## carbon dioxide (R32)
GGA-PBE results
density: 2.594 g/cm³
mean distance to the nearest neighbour: 1.396 Å
lattice constant a: 6.643 Å
lattice constant c: 6.634 Å
mean distance from the C site to its 4 nearest neighbours: 1.399 Å
measured: CO2 (solid, Pa-3): density = 1.627 g/cm³ (143 K)

## Cu7NaO4 (C2/m)
GGA-PBE results
density: 5.174 g/cm³
mean distance to the nearest neighbour: 1.890 Å
lattice constant a: 6.351 Å
lattice constant b: 6.062 Å
lattice constant c: 8.898 Å

## antiperovskite SnCa3O (Pm-3m)
GGA-PBEsol results
density: 3.869 g/cm³
mean distance to the nearest neighbour: 2.590 Å
lattice constant a: 4.783 Å
mean distance from the Sn site to its 12 nearest neighbours: 3.382 Å
measured: a = 4.834 Å (diffraction)

## Hf3N4 (Fd-3m)
GGA-PBEsol results
density: 10.71 g/cm³
mean distance to the nearest neighbour: 2.108 Å
lattice constant a: 9.021 Å
mean distance from the Hf site to its first shell of neighbours: 2.159 Å
measured: Hf3N4 (cubic (c-Hf3N4), I-43d): density = 13.06 g/cm³

## ordered Ga0.5Al0.5P (P3m1)
GGA-PBEsol results
density: 3.246 g/cm³
mean distance to the nearest neighbour: 2.359 Å
lattice constant a: 3.847 Å
lattice constant c: 6.332 Å
mean distance from the Ga site to its 4 nearest neighbours: 2.361 Å

## ordered In0.5Ga0.5O (P4mm)
rev-vdW-DF2 results
density: 5.544 g/cm³
mean distance to the nearest neighbour: 2.045 Å
lattice constant a: 3.718 Å
lattice constant c: 4.691 Å
mean distance from the In site to its 4 nearest neighbours: 2.295 Å

## pyrochlore lanthanum dititanate, [110] axis strained uniaxially by -1.5%
GGA-PBE results
density: 5.637 g/cm³
mean distance to the nearest neighbour: 2.067 Å
shortest distance from Ti to its first shell of neighbours: 1.978 Å
longest distance from Ti to its first shell of neighbours: 2.011 Å
mean transverse strain: 0.430 %
measured: unstrained La2Ti2O7 (P21): density = 5.6 g/cm³

## RuPbO3 (I4/mcm)
GGA-PBEsol results
density: 9.808 g/cm³
mean distance to the nearest neighbour: 2.094 Å
lattice constant a: 5.506 Å
lattice constant c: 7.958 Å
mean distance from the Pb site to its 12 nearest neighbours: 2.784 Å

## HgTe (P3221)
GGA-PBE results
density: 8.080 g/cm³
mean distance to the nearest neighbour: 2.745 Å
lattice constant c: 10.40 Å
shortest distance from Hg to another atom: 2.745 Å
measured: HgTe (F-43m): density = 8.1 g/cm³

## Cr4OSe3Cl4 (Pmm2)
rev-vdW-DF2 results
density: 4.164 g/cm³
mean distance to the nearest neighbour: 2.328 Å
lattice constant a: 3.375 Å
lattice constant b: 4.936 Å
lattice constant c: 14.43 Å
mean distance from the Se site to its 4 nearest neighbours: 2.488 Å

## K2TaCl6 (Fm-3m), +1% uniaxial strain along [110]
r²SCAN results
density: 3.245 g/cm³
mean distance to the nearest neighbour: 2.643 Å
shortest distance from K to its first shell of neighbours: 3.488 Å
longest distance from K to its first shell of neighbours: 3.525 Å
mean transverse strain: -0.278 %
measured: unstrained K2TaCl6 (phase not stated): density = 3.017 g/cm³

## SnVS4 (C2/m)
PBE+D3(BJ) results
density: 4.225 g/cm³
mean distance to the nearest neighbour: 2.407 Å
lattice constant a: 12.49 Å
lattice constant b: 3.448 Å
lattice constant c: 6.263 Å
β of the conventional cell: 119.8 °

## Au6SbAsO8 (P23)
r²SCAN results
density: 10.64 g/cm³
mean distance to the nearest neighbour: 2.039 Å
lattice constant a: 6.171 Å
mean distance from the Au site to its 4 nearest neighbours: 2.327 Å

## ordered GeS1.4Se0.6 (P3m1)
PBE+D3(BJ) results
density: 4.510 g/cm³
mean distance to the nearest neighbour: 2.460 Å
lattice constant a: 3.465 Å
lattice constant c: 29.19 Å
mean distance from the Ge site to its 6 nearest neighbours: 2.463 Å

## Ni2FeO4 (Fd-3m), (001) in-plane biaxial strain of +1.6%
GGA-PBE results
remark: doubtful
density: 5.878 g/cm³
mean distance to the nearest neighbour: 1.860 Å
shortest distance from O to its first shell of neighbours: 1.813 Å
longest distance from O to its first shell of neighbours: 2.015 Å
strain normal to the (001) plane: -2.678 %

## Hf2ScKO6 (I-42m)
GGA-PBEsol results
density: 7.104 g/cm³
mean distance to the nearest neighbour: 2.148 Å
lattice constant a: 5.521 Å
lattice constant c: 8.236 Å
mean distance from the Hf site to its 6 nearest neighbours: 2.077 Å